## ZnSnSb2 (I-42d), -2% uniaxial strain along [110]
hybrid DFT (HSE06) results
volume: 31.4 Å³/atom

## tetragonal barium lead oxide, (100) plane strained biaxially by +1%
DFT (r2SCAN) results
calculated band gap: 0.16 eV

## Na2LiInBr2Cl4 (P1), -1.6% uniaxial strain along [100]
PET-OMat-S (machine-learned potential) results
volume: 27.7 Å³/atom

## Mo6RuNi (Pm-3, cubic)
hybrid DFT (HSE06) results
density of states within about 0.2 eV of the Fermi level: 0.823 states/eV per atom

## Lu2BiPO6 (R3m, rhombohedral)
rev-vdW-DF2 results
remark: doubtful: it includes the strain energy of another functional's geometry
formation energy: -2.59 eV/atom

## ZrSi2O6 (C2/m)
hybrid DFT (HSE06) results
calculated band gap: 5.57 eV

## Nb5C2N3 (P-6m2)
optB86b-vdW results
volume: 11.2 Å³/atom

## ordered ZnS0.2Te0.8 (R3m, rhombohedral), shear strain of +3.38% between the [11-20] and [0001] directions
DFT (LDA) results
energy relative to the unstrained cell: 2.169 meV/atom
shear stress: 0.804 GPa

## CoRu7 (Fm-3m, cubic)
DFT (LDA) results
volume: 12.7 Å³/atom

## MgLaPd2Ge2 (P-3m1, trigonal)
DFT (PBEsol) results
resistivity times mean free path, ρλ (in the basal plane): 10.81 10⁻¹⁶ Ω m²
resistivity times mean free path, ρλ (along c): 16.98 10⁻¹⁶ Ω m²
Poisson's ratio (Hill average): 0.313
longitudinal speed of sound in a polycrystal: 4.590 km/s
transverse speed of sound in a polycrystal: 2.393 km/s
elastic Debye temperature: 299.0 K

## Ga3AlSb2PN (Pm)
DFT (PBEsol) results
formation energy: -0.19 eV/atom

## WSnO4 (Pnna), +1.5% biaxial strain in the (100) plane
DFT (PBEsol) results
energy relative to the unstrained cell: 3.282 meV/atom
mean in-plane stress, positive in tension: 2.492 GPa

## CdPdAu6 (I4/mmm, tetragonal), at p = 2 GPa
DFT (LDA) results
volume: 16.4 Å³/atom

## LaFBrI (R3m, rhombohedral)
r2SCAN+D3(BJ) results
formation energy: -3.06 eV/atom

## V2ZnN (R-3m, rhombohedral)
DFT (r2SCAN) results
resistivity from phonons at 300 K (in the basal plane): 22.50 μΩ cm
resistivity from phonons at 300 K (along c): 19.16 μΩ cm
electron-phonon coupling constant λ: 0.343
electrons' mean free path at 300 K: 5.713 nm

## RbAgInF6 (C2, monoclinic)
DFT (LDA) results
formation energy: -2.31 eV/atom

## La3ScS (Pm-3m, cubic)
DFT (PBEsol) results
highest zone-centre vibration of the computed cell: 340.0 cm⁻¹

## ScCu4Al (F-43m, cubic)
DFT (LDA) results
volume: 12.9 Å³/atom

## chalcopyrite silver selenogallate (I-42d, tetragonal)
B1WC results
calculated band gap: 1.33 eV
observed: band gap = 1.76 eV (single crystal, 295 K, optical absorption edge)

## KYSeS (C2/m)
DFT (r2SCAN) results
formation energy: -2.09 eV/atom

## TiRhNiAl (F-43m, cubic)
DFT (r2SCAN) results
density of states within about 0.2 eV of the Fermi level: 0.817 states/eV per atom
mean Fermi velocity: 2.958 10⁵ m/s
Drude plasma energy (mean over directions): 3.939 eV
resistivity times mean free path, ρλ (mean over directions): 10.10 10⁻¹⁶ Ω m²

## V2Fe (Fddd, orthorhombic)
PBEsol+DMFT results
largest lasting moment of a d shell in the paramagnet: 0.245 μB
largest instantaneous moment of a d shell: 1.859 μB
mass enhancement of the quasiparticles: 1.326

## Ti4W3Al (Pmmm)
DFT (PBEsol) results
volume: 15.6 Å³/atom

## CaAuZn2Si (I4mm, tetragonal), [100] axis strained uniaxially by -3.6%
HISS results
density of states within about 0.2 eV of the Fermi level: 0.279 states/eV per atom
energy relative to the unstrained cell: 9.227 meV/atom
uniaxial stress, positive in tension: -4.106 GPa